PBE0 predicts that lithium aluminum sulfate (LiAl(SO$_4$)$_2$) (space group Cm) has a calculated least direct gap of 8.62 eV and a density of 2.51 g/cm³.
r2SCAN+U gives VHfCa$_2$O$_6$ (space group P2$_1$/c) a formation energy of -3.3 eV/atom.
r2SCAN+U+rVV10 fit to orders, Monte Carlo predicts that Ni$_4$Li$_3$O$_7$ (space group R3) has a Curie temperature by the fit to orders of 195 K.
HSE06 gives CuBe2AlSe4 (space group Cmc21) a calculated band gap of 3.0 eV.
r²SCAN predicts that TiTaNb (space group P4/nmm) has a largest atomic moment of 0.74 μB, a magnetisation of 0.00 T, a size of the spin polarisation at Fermi level of 0.0 % and a lead of parallel spins over the best other order of -15 meV per magnetic atom.
r²SCAN gives copper manganite (CuMn$_2$O$_4$) (space group Imma) a formation energy of -1.7 eV/atom.
r²SCAN predicts that Mg4Se3 (space group P-43m) has an electron mass in the lightest direction of 0.23 mₑ, an electron mass in the heaviest direction of 0.23 mₑ, a density-of-states mass of the electrons of 0.49 mₑ, an electrons' distance to the next band at their edge of 2.27 eV, an electrons' least distance to the next band, among the states near their edge of 1.98 eV and a distance from the electrons' edge to the other spin's of 0.00 eV.
PBEsol+U+V predicts that V$_2$Li$_3$O$_5$ (space group P$\bar{1}$) (element: V) has a mean U by linear response of 6.01 eV, a mean V to the ligands by linear response of 1.07 eV and a d share of the valence-band top by PBEsol+U+V of 47 %.
r2SCAN+rVV10 predicts that V$_2$CaO$_5$ (space group Cmcm) has a density of 3.24 g/cm³, an energy above competing phases of 85 meV/atom and a cohesive energy of 6.16 eV/atom.
r²SCAN predicts that Mn$_6$O$_7$ (space group P$\bar{1}$) has a density of 5.18 g/cm³, an energy above competing phases of 61 meV/atom and a cohesive energy of 4.96 eV/atom.
DD-r2SCANH with spin-orbit coupling gives BaPbAu4S4 (space group C2) an excess of the least direct gap over the band gap by DD-r2SCANH of 0.25 eV.
r2SCAN+rVV10 predicts that vanadium(II) bromide (VBr$_2$) (space group P312) has a largest atomic moment of 2.55 μB and a lead of parallel spins over the best other order of -119 meV per magnetic atom.
r²SCAN predicts that Ba3Pb2O7 (space group I4/mmm) has a calculated band gap of 0.6 eV.
r2SCAN+U predicts that Fe$_2$CsO$_4$ (space group P$\bar{1}$) has a largest atomic moment of 3.94 μB and a lead of parallel spins over the best other order of -52 meV per magnetic atom.
PBE predicts that PdCuYO$_4$ (space group C2/c) has a formation energy of -1.6 eV/atom.
r2SCAN+rVV10 gives Cu$_2$YLuTe$_4$ (space group P2/m) a volume of 27 Å³/atom.
r²SCAN predicts that Sc$_2$Sr$_3$Si$_3$O$_{12}$ (space group Ia$\bar{3}$d) has a formation energy of -3.4 eV/atom.
r2SCAN+rVV10 predicts that TcRuI$_6$ (space group P$\bar{3}$1m) has a largest atomic moment of 2.05 μB, a magnetisation of 0.00 T and a lead of parallel spins over the best other order of -10 meV per magnetic atom.
r²SCAN predicts that SnAu$_2$Lu$_2$ (space group P4$_2$/mnm) has a magnetic moment of 0.0 μB/atom.
r2SCAN+rVV10 gives In$_2$BaO$_4$ (space group Fd$\bar{3}$m) a volume of 16 Å³/atom. Experimentally, In2BaO4 (P21/c) has a volume of 14.68 Å³/atom (diffraction).
HSE06 gives Al$_2$GeAs$_2$Te (space group R3m) a calculated band gap of 0.8 eV.
r²SCAN gives OsKCs$_2$O$_6$ (space group Imm2) a volume of 19 Å³/atom.
r²SCAN predicts that OsCr$_2$KO$_6$ (space group C222$_1$) (remark: the magnetic order is undecided) has a magnetic moment of 0.3 μB/atom.
r2SCAN+D4 gives Bi2TeS2 (space group R3m) a volume of 29 Å³/atom.
HSE06 under pressure (with r2SCAN+rVV10's cells and pressures) predicts that RbNaTe (space group P4/nmm) has a least direct HSE06 gap's slope with the logarithm of the volume of -3.38 eV.
a learned potential, which relaxed it where DFT didn't predicts that NbTiO$_3$ (space group P3m1) has a volume, as a learned potential alone relaxes it of 11.29 Å³ per atom, a formation energy, as a learned potential alone relaxes it of -2.554 eV per atom and an energy above rivals, as a learned potential alone relaxes it of 327 meV per atom.
HSE06 predicts that Zr$_2$MgBr$_6$ (space group P$\bar{3}$m1) has a calculated band gap of 1.3 eV.
r2SCAN+U+rVV10 predicts that lithium cobalt vanadate (LiCoVO$_4$) (space group Imma) has a density of 4.31 g/cm³ and an energy above competing phases of -7 meV/atom. In experiments on LiCoVO4 (spinel, Fd-3m), the density is 4.238 g/cm³ (X-ray density).
r²SCAN predicts that MoV$_4$C$_5$ (space group I4/m) has a calculated band gap of 0.0 eV.
r²SCAN gives Na2Li3AuS3 (space group Cccm) a volume of 19 Å³/atom.
r²SCAN predicts that Yb2Al3Sn3 (space group Cmmm) has a volume of 22 Å³/atom.
r2SCAN+U predicts that La6GaBr7 (space group Fm-3m) has a volume of 34 Å³/atom.